Simulation summary

Formula, Space group, Case, measured, Theory, Volume [Å³/atom]
PdNaCsH2, R3m, -, -, AM05, 25.9
NaBC, P63/mmc, -, -, r²SCAN+D3(BJ)-ATM, 9.4
AuSBr, P-1, -, -, HSE06+D3(BJ), 24.2
Ca4N2ClI, P-6m2, pressurized to 4 GPa, -, r²SCAN, 19.7
Hf2NbRh6Zn3, Immm, -, -, HSEsol, 14.5
Al5Mo3, Cmmm, -, -, LDA, 14.6
RuV, P4/nmm, -, RuV (Pm-3m): volume = 13.37 Å³/atom (diffraction), AM05, 13.1
SnAuSb, F-43m, -, -, PET-OMat-S (machine-learned potential), 26.8
AlPS2TeSe, P1, 1:1 superlattice, -, r²SCAN, 27.0
HfZrCrMo3, R3m, -, -, GGA-PBEsol, 16.9
Na2SeI4, I4/mmm, -, -, LAK, 38.5
antiperovskite AlTi3C, -, (001)-plane biaxial strain: +2.4%, -, HSE, 14.8
Bi2LaO4Br, P4/mmm, -, -, LDA, 17.8
GaNaGeS4, I-4, -, -, GGA-PBEsol, 23.8
InAl3Sb2As2, Cm, -, -, r²SCAN, 27.4
CaMg, Pm-3m, -, -, HSE, 31.8
Ag2Ga2GeO6, C2/m, -, -, GGA-PBEsol, 12.6
SrBaSe2O8, R-3, -, -, GGA-PBEsol, 15.6
Ti3N4, R-3m, -, -, GGA-PBEsol, 9.7
TiAg3KSe4, P-43m, -, -, r²SCAN, 29.1
Cu2Sc2Ba3O5S2, I4/mmm, -, -, HSE, 16.7
PtRb2H4, I4/mmm, -, -, PET-MAD-S 1.6 (machine-learned potential), 21.0
CdPd6Hf, P4/mmm, -, -, GGA-PBEsol, 15.5
SrBaSbF, P4/nmm, -, -, PET-MAD-S 1.6 (machine-learned potential), 32.0